DFT results

A (0 1 0) slab of NbCrTe5 [P2_1/m] (5.7 Å thick layer) was studied in r2SCAN, where its highest spin magnetic moment among all atomic sites equals 3.640 μB. Within HSE06, a (1 0 0) slab of EuFCl [P4/nmm] (8.0 Å thick layer) is found to have a highest spin magnetic moment among all atomic sites of 6.730 μB. A selenium-on-copper substitution in delafossite LaCuO2 (site fraction 1/8) was studied in PBEsol (remark: doubtful: the result may have an error that comes from the set-up or the analysis), where its highest spin magnetic moment among all atomic sites equals 0.230 μB. Within LDA+U, a (11-20) slab of BaMnWO6 [P312] (7.6 Å thick layer) is found to have a highest spin magnetic moment among all atomic sites of 2.820 μB. Within HSE03, HfZr2CrN4 [I-4m2] is found to have a highest spin magnetic moment among all atomic sites of 3.088 μB. Within r2SCAN, a (11-20) slab of Eu2PBr [R-3m] (4.2 Å thick layer) is found to have a highest spin magnetic moment among all atomic sites of 6.579 μB. triclinic CuWO4 [P-1] was studied in AK13 (remark: not the ground state), where its highest spin magnetic moment among all atomic sites equals 0.672 μB. Measurements on it find an ordered moment of 0.67 μB (triclinic cuproscheelite, for Cu). A (0 0 1) slab of clinopyroxene NaFeGe2O6 (5.3 Å thick layer) was studied in WC (remark: not the ground state), where its highest spin magnetic moment among all atomic sites equals 3.957 μB. Within HSE12, FeBiO4 [Cmmm] is found to have a highest spin magnetic moment among all atomic sites of 4.260 μB. The (010) surface of Mg5VO6 [C2/m] (4.5 Å film) was studied in LDA+U+SOC, where its highest spin magnetic moment among all atomic sites equals 1.821 μB and its max. abs. orbital moment on a single atom equals 0.024 μB. Within MN12-SX, CoHfF6 [R-3] is found to have a highest spin magnetic moment among all atomic sites of 2.817 μB. A neutral platinum vacancy (site 1 of 5) in VMoPt14 [P4/mmm] (cell size N_atoms = 32) was studied in HSE06, where its highest spin magnetic moment among all atomic sites equals 1.944 μB. Within r2SCAN, K2NiCl4 [I4/mmm] is found to have a highest spin magnetic moment among all atomic sites of 1.670 μB. A ruthenium-on-titanium substitution in pseudobrookite-type aluminum titanate (with 16.7% ruthenium) was studied in r2SCAN (remark: doubtful: two programs disagree under PBEsol), where its highest spin magnetic moment among all atomic sites equals 1.238 μB. Within HSE06, iron tetranitride (FeN4) [P-1] is found to have a highest spin magnetic moment among all atomic sites of 0.001 μB. orthorhombic CuGeO3 [Pmma] was studied in PBEsol+SOC, where its highest spin magnetic moment among all atomic sites equals 0.595 μB and its max. abs. orbital moment on a single atom equals 0.038 μB.